- Cs2PdF6 (P-3m1), at 5 GPa: r2SCAN lattice parameter a 5.995 Å, unit cell dimension c 4.689 Å, calculated density 5.532 g/cm3, mean distance to the closest neighbouring atom 2.140 Å
- VGeO4 (I-4), -3% uniaxial strain along [001]: HSE06 lattice parameter a 5.276 Å, unit cell dimension c 7.890 Å, calculated density 2.836 g/cm3, mean distance to the closest neighbouring atom 1.747 Å, minimum distance from Ge to its nearest neighbors 1.743 Å, longest center-to-vertex distance in the Ge coordination polyhedron 1.743 Å
- NiAl2 (Immm): PBEsol lattice parameter a 3.109 Å, b 3.181 Å, unit cell dimension c 7.974 Å, calculated density 4.744 g/cm3, mean distance to the closest neighbouring atom 2.527 Å
- ordered Mo0.75W0.25O3 (Cm), +2.4% biaxial strain in the (001) plane: r2SCAN lattice parameter a 10.96 Å, b 10.95 Å, unit cell dimension c 3.794 Å, calculated density 4.837 g/cm3, mean distance to the closest neighbouring atom 1.759 Å, minimum distance from Mo to its nearest neighbors 1.742 Å
- TiAg2 (P4/nmm): r2SCAN lattice parameter a 2.933 Å, unit cell dimension c 11.98 Å, calculated density 8.496 g/cm3, mean distance to the closest neighbouring atom 2.856 Å, minimum distance from Ag to any other atom 2.881 Å
- SrPtSn2Si (I4mm): r2SCAN lattice parameter a 4.669 Å, unit cell dimension c 10.74 Å, calculated density 7.779 g/cm3, mean distance to the closest neighbouring atom 2.695 Å
- LaAuSn (P6_3mc): PBEsol lattice parameter a 4.752 Å, unit cell dimension c 7.745 Å, calculated density 9.967 g/cm3, mean distance to the closest neighbouring atom 2.921 Å [expt.: a = 4.738, c = 7.863 Å (LiGaGe-type hexagonal, single crystal, 296 K, single-crystal XRD)]
- ordered HgS0.75Te0.25 (Pmn2_1): r2SCAN lattice parameter a 8.591 Å, b 7.449 Å, unit cell dimension c 7.049 Å, calculated density 7.555 g/cm3, mean distance to the closest neighbouring atom 2.600 Å, mean separation ⟨d⟩ between mercury and its 4 closest neighbors 2.640 Å
- titanium aluminide (Pmma): r2SCAN lattice parameter a 4.610 Å, b 2.855 Å, unit cell dimension c 4.869 Å, calculated density 3.879 g/cm3, mean distance to the closest neighbouring atom 2.797 Å [expt.: b = 2.8, c = 4.9 Å (selected-area electron diffraction, on the paper's own axes); TiAl (P4/mmm): density 3.91 g/cm³]
- Ti3NiPd2Ge3 (Amm2), +3% uniaxial strain along [100]: r2SCAN lattice parameter a 3.838 Å, b 11.22 Å, unit cell dimension c 6.303 Å, calculated density 7.747 g/cm3, mean distance to the closest neighbouring atom 2.479 Å, minimum distance from Pd to its nearest neighbors 2.466 Å
- Fe4Al3 (I4/mmm): r2SCAN lattice parameter a 3.029 Å, unit cell dimension c 19.41 Å, calculated density 5.675 g/cm3, mean distance to the closest neighbouring atom 2.504 Å
- Ti2Se (P63/mmc): r2SCAN lattice parameter a 3.284 Å, unit cell dimension c 11.27 Å, calculated density 5.513 g/cm3, mean distance to the closest neighbouring atom 2.592 Å
- CsNaS (P-6m2): HSE06 lattice parameter a 4.702 Å, unit cell dimension c 5.109 Å, calculated density 3.191 g/cm3, mean distance to the closest neighbouring atom 3.052 Å
- In2GaTe2Se (P-3m1): r2SCAN lattice parameter a 4.235 Å, unit cell dimension c 10.37 Å, calculated density 6.531 g/cm3, mean distance to the closest neighbouring atom 2.970 Å, minimum distance from In to its nearest neighbors 2.960 Å, longest center-to-vertex distance in the In coordination polyhedron 3.044 Å
- Cd3Hg2SeTe4 (R3m): r2SCAN lattice parameter a 4.588 Å, unit cell dimension c 56.03 Å, calculated density 6.476 g/cm3, mean distance to the closest neighbouring atom 2.789 Å, minimum distance from Cd to its nearest neighbors 2.740 Å, longest center-to-vertex distance in the Cd coordination polyhedron 2.850 Å
- CdHgZn2Te4 (I-4): r2SCAN lattice parameter a 6.353 Å, unit cell dimension c 12.58 Å, calculated density 6.241 g/cm3, mean distance to the closest neighbouring atom 2.699 Å
- PTO (P2_1/m): r2SCAN lattice parameter a 6.200 Å, b 3.842 Å, unit cell dimension c 6.683 Å, calculated density 6.587 g/cm3, mean distance to the closest neighbouring atom 1.915 Å, β angle of the conventional unit cell 106.3 deg [expt.: PbTiO3 (P4mm): density 7.9 g/cm³ (single crystal)]
- ordered In0.25Al0.75N (P3m1), +2.4% biaxial strain in the (0001) plane: r2SCAN lattice parameter a 3.280 Å, unit cell dimension c 10.32 Å, calculated density 4.348 g/cm3, mean distance to the closest neighbouring atom 1.918 Å, minimum distance from In to its nearest neighbors 2.080 Å, longest center-to-vertex distance in the In coordination polyhedron 2.207 Å
- BaCdOSe (P63mc), +0.75% biaxial strain in the (0001) plane: r2SCAN lattice parameter a 4.341 Å, unit cell dimension c 12.57 Å, calculated density 5.583 g/cm3, mean distance to the closest neighbouring atom 2.384 Å, minimum distance from Cd to its nearest neighbors 2.125 Å, longest center-to-vertex distance in the Cd coordination polyhedron 2.125 Å
- lead dioxide (I4/m): HSE06 lattice parameter a 11.17 Å, unit cell dimension c 3.349 Å, calculated density 7.609 g/cm3, mean distance to the closest neighbouring atom 2.153 Å, minimum distance from Pb to its nearest neighbors 2.147 Å, longest center-to-vertex distance in the Pb coordination polyhedron 2.211 Å [expt.: PbO2 (tetragonal, P42/mnm): density 9375 kg/m³, or 9.375 g/cm³ (293 K)]
- Hf2Ir (I4/mcm): r2SCAN lattice parameter a 6.438 Å, unit cell dimension c 5.741 Å, calculated density 15.33 g/cm3, mean distance to the closest neighbouring atom 2.776 Å
- RbK2ScCl6 (R-3), +0.5% uniaxial strain along [11-20]: r2SCAN lattice parameter a 7.847 Å, unit cell dimension c 18.02 Å, calculated density 2.175 g/cm3, mean distance to the closest neighbouring atom 2.701 Å, minimum distance from Cl to its nearest neighbors 2.501 Å, longest center-to-vertex distance in the Cl coordination polyhedron 2.503 Å
- orthorhombic germanium selenide, -1% uniaxial strain along [010]: r2SCAN+rVV10 lattice parameter a 11.02 Å, b 3.765 Å, unit cell dimension c 4.582 Å, calculated density 5.300 g/cm3, mean distance to the closest neighbouring atom 2.552 Å, minimum distance from Se to its nearest neighbors 2.552 Å [expt.: GeSe (orthorhombic Pnma): a = 10.828, b = 3.834, c = 4.382 Å (300 K, Pnma setting, powder XRD, on the paper's own axes); unstrained GeSe (orthorhombic, Pnma): density 5.6 g/cm³ (298 K)]
- wurtzite-derived Mg2PN3, +1% biaxial strain in the (100) plane: r2SCAN lattice parameter a 9.661 Å, b 5.710 Å, unit cell dimension c 4.754 Å, calculated density 3.080 g/cm3, mean distance to the closest neighbouring atom 1.782 Å, minimum distance from Mg to its nearest neighbors 2.070 Å [expt.: Mg2PN3 (Cmc21): a = 9.759, b = 5.635, c = 4.743 Å (diffraction, on the paper's own axes)]
- Ti3Au (P4/mmm), +1% biaxial strain in the (001) plane: r2SCAN lattice parameter a 2.991 Å, unit cell dimension c 7.636 Å, calculated density 8.280 g/cm3, mean distance to the closest neighbouring atom 2.848 Å, minimum distance from Au to its nearest neighbors 2.852 Å, longest center-to-vertex distance in the Au coordination polyhedron 2.991 Å
- Ag2ZnSnTe4 (I-4), +2.25% biaxial strain in the (001) plane: r2SCAN lattice parameter a 6.574 Å, unit cell dimension c 12.08 Å, calculated density 5.792 g/cm3, mean distance to the closest neighbouring atom 2.717 Å, minimum distance from Te to its nearest neighbors 2.661 Å, longest center-to-vertex distance in the Te coordination polyhedron 2.824 Å
- MgZnSeTe (R3m), -1.6% biaxial strain in the (0001) plane: r2SCAN lattice parameter a 4.207 Å, unit cell dimension c 21.13 Å, calculated density 4.558 g/cm3, mean distance to the closest neighbouring atom 2.524 Å, minimum distance from Mg to its nearest neighbors 2.561 Å, longest center-to-vertex distance in the Mg coordination polyhedron 2.807 Å
- MgAuGa (F-43m): r2SCAN lattice parameter a 6.195 Å, calculated density 8.130 g/cm3, mean distance to the closest neighbouring atom 2.683 Å, mean separation ⟨d⟩ between gallium and its 4 closest neighbors 2.683 Å
- Pd2CuSn4 (R-3m): r2SCAN lattice parameter a 4.304 Å, unit cell dimension c 27.22 Å, calculated density 8.573 g/cm3, mean distance to the closest neighbouring atom 2.674 Å, minimum distance from Pd to its nearest neighbors 2.594 Å, longest center-to-vertex distance in the Pd coordination polyhedron 2.859 Å
- CoRuF6 (R-3), at 3 GPa: r2SCAN lattice parameter a 4.846 Å, unit cell dimension c 13.63 Å, calculated density 4.922 g/cm3, mean distance to the closest neighbouring atom 1.937 Å, avg. NN distance at the Ru site (6 neighbors) 1.931 Å
- orthorhombic nickel germanide (Pnma): r2SCAN lattice parameter a 5.282 Å, b 3.466 Å, unit cell dimension c 5.809 Å, calculated density 8.201 g/cm3, mean distance to the closest neighbouring atom 2.324 Å, minimum distance from Ge to its nearest neighbors 2.324 Å [expt.: a = 5.4, b = 3.45, c = 5.85 Å (powder, X-ray diffraction, on the paper's own axes)]
- antifluorite lithium oxide: r2SCAN lattice parameter a 4.573 Å, calculated density 2.075 g/cm3, mean distance to the closest neighbouring atom 1.980 Å [expt.: a = 4.62 Å (fluorite, X-ray diffraction), density 2.013 g/cm³ (CaF2 type)]